With vdW-DF-cx, we obtain for ScPdP (F-43m) a hole effective mass mh* harmonically averaged over directions of 0.234 mₑ, a Voigt–Reuss–Hill shear modulus of 41.90 GPa, a polycrystalline Young's modulus (Hill) of 113.4 GPa, a C11 of 160.4 GPa and a C12 of 113.2 GPa.
With DFT-PBEsol, we obtain for Al2LuO6Sc (No. 146) (remark: doubtful) a hole effective mass mh* harmonically averaged over directions of 0.986 mₑ.
With optB88-vdW, we obtain for LuScTe3 (No. 36) a hole effective mass mh* harmonically averaged over directions of 0.369 mₑ.
With DFT (r2SCAN), we obtain for AlPSe4 (No. 82) (remark: doubtful) a hole effective mass mh* harmonically averaged over directions of 0.837 mₑ.
Calculations on H6Mg2Sr (No. 123) with DFT-PBEsol yield a hole effective mass mh* harmonically averaged over directions of 0.560 mₑ, a Voigt–Reuss–Hill shear modulus of 23.94 GPa, a polycrystalline Young's modulus (Hill) of 60.63 GPa, a C11 of 84.07 GPa and a C12 of 8.73 GPa.
Calculations on barium sulfate (No. 63) with r²SCAN+D4 (remark: doubtful) yield a hole effective mass mh* harmonically averaged over directions of 6.583 mₑ.
With DFT-PBEsol, we obtain for PbS2Se2Sn5Te2 (No. 38) (remark: doubtful: the gap is so narrow that the bands may be inverted) a hole effective mass mh* harmonically averaged over directions of 0.191 mₑ.
With TASK, we obtain for Cd4HgS5 (R3m) a hole effective mass mh* harmonically averaged over directions of 0.424 mₑ.
Calculations on Cu3S2SeTaTe (No. 8) with AM05 yield a hole effective mass mh* harmonically averaged over directions of 0.533 mₑ and an energy relative to the composition-weighted average of Cu3TaS3Te and Cu3TaSe3Te in their R3m forms of -0.427 meV atom⁻¹.
Calculations on Hg2PbSTe3Zn (No. 25) with DFT-PBEsol yield a hole effective mass mh* harmonically averaged over directions of 1.040 mₑ, a highest zone-center phonon frequency of the computed cell of 216.5 1/cm and an energy relative to the composition-weighted average of PbHg2ZnTe4 and PbHg2ZnS4 in their Pmm2 forms of 10.26 meV atom⁻¹.
Calculations on Se2SnTe2Zn3 (No. 38) with DFT (LDA) yield a hole effective mass mh* harmonically averaged over directions of 0.452 mₑ, a Voigt–Reuss–Hill shear modulus of 21.83 GPa, a polycrystalline Young's modulus (Hill) of 57.20 GPa, a VRH Poisson's ratio of 0.310 and a longitudinal sound speed in the polycrystalline material of 3.698 km/s.
With EV93, we obtain for F6SbSc (No. 148) a hole effective mass mh* harmonically averaged over directions of 1.061 mₑ.
With HLE17, we obtain for YVS4 (I41/a) a hole effective mass mh* harmonically averaged over directions of 1.427 mₑ.
With DFT-PBEsol, we obtain for Ag2LiS4Sb (No. 82) a hole effective mass mh* harmonically averaged over directions of 0.414 mₑ, a Voigt–Reuss–Hill shear modulus of 13.51 GPa, a polycrystalline Young's modulus (Hill) of 36.94 GPa, a C11 of 58.98 GPa and a C12 of 44.35 GPa.
With DFT-PBEsol, we obtain for Cd4SeTe4Zn (No. 119) a hole effective mass mh* harmonically averaged over directions of 0.143 mₑ, a Voigt–Reuss–Hill shear modulus of 15.72 GPa, a polycrystalline Young's modulus (Hill) of 42.22 GPa, a C11 of 70.32 GPa and a C12 of 25.76 GPa.
Calculations on O5Ra3SSr3 (No. 8) with DFT (r2SCAN) (remark: doubtful) yield a hole effective mass mh* harmonically averaged over directions of 1.520 mₑ.
With DFT (r2SCAN), we obtain for Cd4PbSe5 (No. 82) (remark: doubtful) a hole effective mass mh* harmonically averaged over directions of 1.012 mₑ.
Calculations on Au2BaSeSiTe3 (No. 1) with DFT-PBEsol (remark: doubtful: the gap is so narrow that the bands may be inverted) yield a hole effective mass mh* harmonically averaged over directions of 0.333 mₑ.
Calculations on BeHg3S4 (P-43m) with TM yield a hole effective mass mh* harmonically averaged over directions of 0.877 mₑ.
With optB88-vdW, we obtain for AuKSSe (No. 26) a hole effective mass mh* harmonically averaged over directions of 1.745 mₑ and an energy relative to the composition-weighted average of KAuSe2 and KAuS2 in their P4/mbm forms of 4.403 meV atom⁻¹.
With DFT (r2SCAN), we obtain for manganese hexafluorozirconate (No. 148) (remark: doubtful) a hole effective mass mh* harmonically averaged over directions of 1.881 mₑ.
With vdW-DF3-opt2, we obtain for RbLiWO4 (I-4) (remark: doubtful) a hole effective mass mh* harmonically averaged over directions of 4.484 mₑ.
With r²SCAN+D3(BJ), we obtain for KH2I (P21/m) a hole effective mass mh* harmonically averaged over directions of 1.433 mₑ.
Calculations on AgZn2GaS4 (I-42m) with DFT (r2SCAN) yield a hole effective mass mh* harmonically averaged over directions of 0.602 mₑ.
With DFT (r2SCAN), we obtain for Sc3AlO6 (R-3) a hole effective mass mh* harmonically averaged over directions of 2.017 mₑ.
Calculations on BiOS (No. 139) with DFT (r2SCAN) yield a hole effective mass mh* harmonically averaged over directions of 0.323 mₑ.
With DFT (r2SCAN), we obtain for CaMgSrTe3 (No. 15) a hole effective mass mh* harmonically averaged over directions of 0.392 mₑ.
With rev-vdW-DF2, we obtain for AlInMgTe4 (No. 82) a hole effective mass mh* harmonically averaged over directions of 0.273 mₑ.
Calculations on BiAlF6 (R-3) with PBEsol+D3 (remark: doubtful: it relaxed to a cell whose proportions differ from the given one's by over 8%) yield a hole effective mass mh* harmonically averaged over directions of 7.274 mₑ, a Voigt–Reuss–Hill shear modulus of 25.57 GPa, a polycrystalline Young's modulus (Hill) of 64.70 GPa, a C11 of 79.64 GPa and a C12 of 17.60 GPa.
With DFT (LDA), we obtain for B1 cesium fluoride (uniaxial [001] strain of -0.8%) (remark: doubtful) a hole effective mass mh* harmonically averaged over directions of 1.820 mₑ.
With DFT (LDA), we obtain for At3CsRb2 (No. 164) a hole effective mass mh* harmonically averaged over directions of 0.759 mₑ, a Voigt–Reuss–Hill shear modulus of 5.76 GPa, a polycrystalline Young's modulus (Hill) of 15.04 GPa, a C11 of 20.79 GPa and a C12 of 6.91 GPa.
Calculations on half-Heusler BiNiY with WC (remark: doubtful: the gap is so narrow that the bands may be inverted) yield a hole effective mass mh* harmonically averaged over directions of 0.175 mₑ. As measured, BiNiY (F-43m) has a hole mass of 0.4 m_e (powder, 300 K, density-of-states mass from Seebeck and Hall data).